First-principles data

compound  symmetry  case  theory  remark  result  lab value
Pd3S  Cmcm  -  r²SCAN, for the best-conducting or the mean polarisation  above a zero of ε1 at 1.07 eV that is too damped to count  lowest plasmon energy for the most conductive or the average polarisation 17.19 eV  -
K2MgSnTe4  I-42m  -  r²SCAN+rVV10  -  shear modulus 13 GPa; modulus of elasticity 33 GPa  -
RaGa2O4  P6_3  -  r2SCAN  -  r2SCAN BTE mean free path Λ_50 at 50% thermal conductivity accumulation at 300 K 18.6 nm; fractional four-phonon contribution to the inverse lifetime of heat-carrying phonons at 300 K from Boltzmann transport theory at the r2SCAN level 16.3 %  -
Fe2Co3Ge  P-3m1  -  r2SCAN  -  bulk modulus 206 GPa  -
Mg3MnNi2  Fd-3m  transition: Curie  r²SCAN disordered spins  -  T_C^MFA (disordered spins) 247 K  -
CrTaO4  I4_1md  -  r²SCAN+rVV10  -  shear modulus 113 GPa; modulus of elasticity 294 GPa  CrTaO4 (alloy, P42/mnm): shear modulus 107 GPa, Young's modulus 268 GPa
In2HfS3  P2_1/m  (10-1) facet  r²SCAN+rVV10  -  γ_surf 0.22 J m-2  -
Cs2Mg3Te4  Ibam  -  Boltzmann equation in r²SCAN+rVV10  -  Wigner coherence term as a fraction of the total lattice thermal conductivity at 300 K (r2SCAN, Boltzmann transport) 13.11 %; κ_L anisotropy (max/min) at 300 K from the r²SCAN phonon BTE 1.43; lowest directional κ_L at 300 K (r2SCAN+vdW) 0.637 W/(m·K); average relative linewidth ⟨Γ/ω⟩ at 300 K from the r2SCAN phonon Boltzmann equation 2.09 %; average lattice thermal conductivity at 300 K from the Boltzmann transport equation with r2SCAN 0.80 W/(m·K)  -
Li7W5O16  P1  -  HSE06, on the structure from r²SCAN+U+rVV10  -  electronic part of the relative permittivity (ε_el) 4.85  -
Pt5InP  P4/mmm  (111) surface  r2SCAN  -  γ_surf 1.49 J m-2  -
MoGa12  Im-3m  -  r2SCAN  -  mean atomic volume 17.7 Å³/atom  -
ScTi2O5  C2/c  -  r2SCAN  only rough, in a semimetal  second-highest principal plasma energy divided by the highest 0.54  -
foordite SnNb2O6  -  -  r²SCANh  -  ε_s 136.9  -
AlMo4S8  F-43m  (100) surface  PBEsol  -  γ_surf 0.52 J m-2  -
Ba7In3O2  Cmmm  -  r²SCAN+rVV10  the magnetic order is undecided  net magnetic moment μ 0.05 Bohr magnetons per atom  -
Ca5Sn2As6  Pbam  -  an independent-particle absorption spectrum (r²SCAN, shifted to r²SCAN+rVV10's gap)  -  calculated optical absorption edge minus bandgap 0.29 eV  -